DFT results

formula; symmetry; case; theory; remark; result; expt.
AlB2N3; P3m1; -; PBE+D3(BJ); -; "unit-cell parameter a 2.612 Å; unit-cell edge length c 17.80 Å; mass per unit volume 2.861 g/cm3; average distance from each atom to its closest neighbor 1.620 Å"; -
ordered SnS0.5Se1.5; Pm; ε_[001] = +2.4%, uniaxial; PBE+D3(BJ); -; "unit-cell parameter a 5.885 Å; cell length b 3.778 Å; unit-cell edge length c 6.719 Å; mass per unit volume 5.630 g/cm3; average distance from each atom to its closest neighbor 2.671 Å; minimum first-shell coordination distance d_min of S 2.616 Å"; -
Ti4BNS2; P-3m1; -; GGA-PBEsol; -; "unit-cell parameter a 3.194 Å; unit-cell edge length c 11.12 Å; mass per unit volume 4.742 g/cm3; average distance from each atom to its closest neighbor 2.236 Å"; -
PbAs2Sb2O9; I4/mmm; -; GGA-PBE; -; "unit-cell parameter a 4.105 Å; unit-cell edge length c 25.58 Å; mass per unit volume 5.735 g/cm3; average distance from each atom to its closest neighbor 2.023 Å; distance from O to its farthest first-shell neighbor 2.134 Å"; -
ordered Sn0.0625Ge0.5625Si0.375; P3m1; -; GGA-PBE; -; "unit-cell parameter a 4.024 Å; unit-cell edge length c 26.45 Å; mass per unit volume 4.213 g/cm3; average distance from each atom to its closest neighbor 2.450 Å; minimum first-shell coordination distance d_min of Ge 2.405 Å; distance from Ge to its farthest first-shell neighbor 2.570 Å"; -
ordered Cd0.5Zn0.5Te; Cm; (001) in-plane biaxial strain of +1.5%; r²SCAN; -; "unit-cell parameter a 16.82 Å; cell length b 4.525 Å; unit-cell edge length c 7.715 Å; mass per unit volume 5.567 g/cm3; average distance from each atom to its closest neighbor 2.711 Å; minimum first-shell coordination distance d_min of Cd 2.819 Å"; -
Lu2Ni21B6; Fm-3m; -; GGA-PBE; -; unit-cell parameter a 10.61 Å; a = 10.632 Å (298 K)
Hf2Zr5CN6; Cm; (001) in-plane biaxial strain of -2.4%; GGA-PBEsol; -; "unit-cell parameter a 13.71 Å; cell length b 3.140 Å; unit-cell edge length c 8.002 Å; mass per unit volume 9.416 g/cm3; average distance from each atom to its closest neighbor 2.219 Å; minimum first-shell coordination distance d_min of Zr 2.222 Å"; -
NaAuRe2O8; I-4; at p = 3 GPa; GGA-PBEsol; -; "unit-cell parameter a 5.256 Å; unit-cell edge length c 11.17 Å; mass per unit volume 7.753 g/cm3; average distance from each atom to its closest neighbor 1.854 Å; minimum first-shell coordination distance d_min of Na 2.409 Å; distance from Na to its farthest first-shell neighbor 2.535 Å"; -
rubidium hexafluoroarsenate(V); R-3; -; r²SCAN; -; "unit-cell parameter a 7.461 Å; unit-cell edge length c 7.484 Å; mass per unit volume 3.788 g/cm3; average distance from each atom to its closest neighbor 1.893 Å"; a = 7.497 Å (single crystal, single-crystal X-ray diffraction)
vanadium(IV) oxide; Pa-3; at p = 8 GPa; GGA-PBE; -; "unit-cell parameter a 4.754 Å; mass per unit volume 5.127 g/cm3; average distance from each atom to its closest neighbor 1.944 Å; average V-site bond length (6 nearest neighbors) 1.944 Å"; VO2 (P21/c) at ambient pressure: density = 4.65 g/cm³ (specific gravity)
ordered In0.8Al0.2P; Imm2; -; GGA-PBE; -; "unit-cell parameter a 4.140 Å; cell length b 20.71 Å; unit-cell edge length c 5.851 Å; mass per unit volume 4.244 g/cm3; average distance from each atom to its closest neighbor 2.496 Å; minimum first-shell coordination distance d_min of P 2.387 Å"; -
ordered Zr0.5Ti0.5GeSi; F222; (001) in-plane biaxial strain of -0.75%; GGA-PBE; -; "unit-cell parameter a 5.032 Å; cell length b 8.621 Å; unit-cell edge length c 8.959 Å; mass per unit volume 5.820 g/cm3; average distance from each atom to its closest neighbor 2.656 Å; minimum first-shell coordination distance d_min of Si 2.645 Å"; -
TiV2NbO8; Pm; ε_[001] = -1.5%, uniaxial; GGA-PBEsol; -; "unit-cell parameter a 5.904 Å; cell length b 3.854 Å; unit-cell edge length c 8.628 Å; mass per unit volume 3.135 g/cm3; average distance from each atom to its closest neighbor 1.841 Å; minimum first-shell coordination distance d_min of Nb 1.840 Å"; -
PbSn9; C2; at 2 GPa; GGA-PBEsol; doubtful: the k-mesh, or the interpolation on it, may be too coarse; "unit-cell parameter a 10.31 Å; cell length b 8.284 Å; unit-cell edge length c 6.198 Å"; -
Ga6TeSe2S3; -; freestanding sheet; r²SCAN; -; "unit-cell parameter a 6.484 Å; average distance from each atom to its closest neighbor 2.422 Å; thickness t measured between outermost atomic centres 4.853 Å; minimum first-shell coordination distance d_min of Se 2.436 Å; distance from Se to its farthest first-shell neighbor 2.436 Å"; -